Simulation summary

Within revPBE, cubic VN (vanadium nitride) (Fm$\bar{3}$m, no. 225) (at 10 GPa) is found to have a density of states within about 0.2 eV of the Fermi level of 0.860 states/eV per atom and a mean Fermi velocity of 4.308 10⁵ m/s.
trigonal Co$_2$AuIn$_2$ (P3m1, no. 156) was studied in rev-vdW-DF2, where its density of states within about 0.2 eV of the Fermi level equals 1.214 states/eV per atom, its spin polarisation near the Fermi level equals -49.07 % and its largest spin moment on one atom equals 0.688 μB.
B2 RhFe was studied in RPBE, where its density of states within about 0.2 eV of the Fermi level equals 1.020 states/eV per atom, its mean Fermi velocity equals 2.889 10⁵ m/s, its spin polarisation near the Fermi level equals -81.87 % and its largest spin moment on one atom equals 3.275 μB. In the lab, RhFe (Pm-3m) shows an ordered moment of 3.1 μB (ordered, for Fe, ferromagnetic phase, approximate).
monoclinic FeNiS$_4$ (P2/m, no. 10) (-0.5% uniaxial strain along [100]) was studied in DFT-PBE, where its density of states within about 0.2 eV of the Fermi level equals 0.561 states/eV per atom.
Within DFT-r2SCAN, rock-salt YAs (Fm-3m) (at 4.5 GPa) is found to have a density of states within about 0.2 eV of the Fermi level of 0.086 states/eV per atom.
SrGa2 (P6/mmm) (+1.6% uniaxial strain along [1-100], other dimensions held) was studied in DFT-PBEsol, where its density of states within about 0.2 eV of the Fermi level equals 0.462 states/eV per atom, its mean Fermi velocity equals 5.360 10⁵ m/s, its energy relative to the unstrained cell equals 2.169 meV/atom and its uniaxial stress, positive in tension equals 1.811 GPa.
rhombohedral MgSiPAs (R3m, no. 160) (-1.5% biaxial strain in the (0001) plane) was studied in DFT-PBEsol, where its density of states within about 0.2 eV of the Fermi level equals 0.386 states/eV per atom, its mean Fermi velocity equals 3.789 10⁵ m/s, its energy relative to the unstrained cell equals 3.194 meV/atom and its mean in-plane stress, positive in tension equals -1.556 GPa.
Within DFT-PBE, PbCdTe2 (R-3m) (+1% biaxial strain in the (0001) plane, other dimensions held) (remark: doubtful) is found to have a density of states within about 0.2 eV of the Fermi level of 0.088 states/eV per atom.
hexagonal TaMoS$_4$ (P$\bar{6}$m2, no. 187) (+1.5% biaxial strain in the (0001) plane) was studied in PBE+D3(BJ), where its density of states within about 0.2 eV of the Fermi level equals 0.396 states/eV per atom, its energy relative to the unstrained cell equals 6.326 meV/atom and its mean in-plane stress, positive in tension equals 3.880 GPa.
Within DFT-r2SCAN, rhombohedral Si$_2$GeSn (R3m, no. 160) (-1.5% uniaxial strain along [11-20], other dimensions held) is found to have a density of states within about 0.2 eV of the Fermi level of 0.031 states/eV per atom, an energy relative to the unstrained cell of 2.447 meV/atom and a uniaxial stress, positive in tension of -2.151 GPa.
Within rSCAN, monoclinic NiCu$_3$Al$_3$ (Cm, no. 8) (-2.25% uniaxial strain along [010]) is found to have a density of states within about 0.2 eV of the Fermi level of 0.238 states/eV per atom.
Within SCAN, tetragonal SrCoAsO$_2$ (P4/mmm, no. 123) is found to have a density of states within about 0.2 eV of the Fermi level of 0.610 states/eV per atom, a spin polarisation near the Fermi level of -15.87 % and a largest spin moment on one atom of 1.895 μB.
Within DFT-PBEsol, hexagonal Ti$_4$AlGeC$_2$ (P$\bar{6}$m2, no. 187) (+2.4% biaxial strain in the (0001) plane, other dimensions held) is found to have a density of states within about 0.2 eV of the Fermi level of 0.395 states/eV per atom.
monoclinic Mn$_4$GaAlC$_4$ (C2/m, no. 12) (on the lattice of Mn4GaAlB4) was studied in WC, where its density of states within about 0.2 eV of the Fermi level equals 0.620 states/eV per atom, its spin polarisation near the Fermi level equals -21.95 % and its largest spin moment on one atom equals 1.462 μB.
beta-tin-type indium antimonide was studied in DFT (LDA), where its density of states within about 0.2 eV of the Fermi level equals 0.395 states/eV per atom and its mean Fermi velocity equals 12.28 10⁵ m/s.
Within AM05, CsCl-type NiTi is found to have a density of states within about 0.2 eV of the Fermi level of 1.370 states/eV per atom and a mean Fermi velocity of 3.472 10⁵ m/s.
Within DFT-r2SCAN, monoclinic Ni$_4$GeSi$_3$ (Pm, no. 6) (+2% uniaxial strain along [010]) is found to have a density of states within about 0.2 eV of the Fermi level of 0.244 states/eV per atom.
rhombohedral NiPt (R$\bar{3}$m, no. 166) was studied in SCAN, where its density of states within about 0.2 eV of the Fermi level equals 0.381 states/eV per atom, its mean Fermi velocity equals 7.649 10⁵ m/s, its spin polarisation near the Fermi level equals -8.27 % and its largest spin moment on one atom equals 1.088 μB. Experimentally, Ni0.5Pt0.5 (alloy, Fm-3m) has an ordered moment of 0.28 μB (for Ni, magnetic diffuse neutron scattering).
monoclinic W$_7$Mo (C2/m, no. 12) was studied in DFT-r2SCAN, where its density of states within about 0.2 eV of the Fermi level equals 0.423 states/eV per atom.
orthorhombic LiZrNbAu (Pmm2, no. 25) was studied in DFT-PBE, where its density of states within about 0.2 eV of the Fermi level equals 0.861 states/eV per atom.
Within optB88-vdW, Nb2CP (Pmc21) (at 4.5 GPa) is found to have a density of states within about 0.2 eV of the Fermi level of 0.550 states/eV per atom.
Within DFT-PBE, MnFe2Si (Fm-3m) (remark: not the ground state) is found to have a density of states within about 0.2 eV of the Fermi level of 1.019 states/eV per atom, a mean Fermi velocity of 1.282 10⁵ m/s, a spin polarisation near the Fermi level of 97.99 %, an elastic constant C11 of 254.2 GPa, an elastic constant C12 of 231.6 GPa and an elastic constant C44 of 170.2 GPa.
hexagonal NbWS$_2$Te$_2$ (P$\bar{6}$m2, no. 187) (+3.6% shear strain between [11-20] and [1-100]) was studied in DFT (LDA), where its density of states within about 0.2 eV of the Fermi level equals 0.621 states/eV per atom.
Within DFT-PBE, orthorhombic AuAg$_2$Sn (Amm2, no. 38) is found to have a density of states within about 0.2 eV of the Fermi level of 0.285 states/eV per atom.
Within WC, a 2D form of TiSSe is found to have a density of states within about 0.2 eV of the Fermi level of 0.238 states/eV per atom.
orthorhombic SrCaRu$_2$O$_6$ (Imm2, no. 44) (+1% uniaxial strain along [100]) was studied in DFT-PBEsol, where its density of states within about 0.2 eV of the Fermi level equals 0.559 states/eV per atom, its spin polarisation near the Fermi level equals -22.02 %, its largest spin moment on one atom equals 1.213 μB, its energy relative to the unstrained cell equals 0.631 meV/atom and its uniaxial stress, positive in tension equals 1.849 GPa.
Within DFT-PBEsol, tetragonal Na$_2$Mn$_2$CS (P4mm, no. 99) is found to have a density of states within about 0.2 eV of the Fermi level of 0.648 states/eV per atom, a spin polarisation near the Fermi level of -27.26 % and a largest spin moment on one atom of 1.072 μB.
Within DFT-PBEsol, orthorhombic FePtPdNi (Pmmm, no. 47) (+2% uniaxial strain along [010]) is found to have a density of states within about 0.2 eV of the Fermi level of 0.862 states/eV per atom, a mean Fermi velocity of 3.114 10⁵ m/s, a spin polarisation near the Fermi level of -54.25 %, a largest spin moment on one atom of 3.103 μB, an energy relative to the unstrained cell of 2.895 meV/atom and a uniaxial stress, positive in tension of 3.692 GPa.
monoclinic Ni$_4$SiGe$_3$ (Pm, no. 6) (+1.5% uniaxial strain along [100]) was studied in DFT (LDA), where its density of states within about 0.2 eV of the Fermi level equals 0.294 states/eV per atom.
cubic NiSi (nickel monosilicide) (F$\bar{4}$3m, no. 216) (at 12 GPa) was studied in PBE+SOC, where its density of states within about 0.2 eV of the Fermi level equals 0.452 states/eV per atom and its mean Fermi velocity equals 8.806 10⁵ m/s.
Pb3SnO (Pm-3m) was studied in LAK (remark: doubtful), where its density of states within about 0.2 eV of the Fermi level equals 0.203 states/eV per atom.
monoclinic Au$_2$Ni$_3$Sn$_2$ (Cm, no. 8) was studied in DFT-r2SCAN, where its density of states within about 0.2 eV of the Fermi level equals 0.618 states/eV per atom.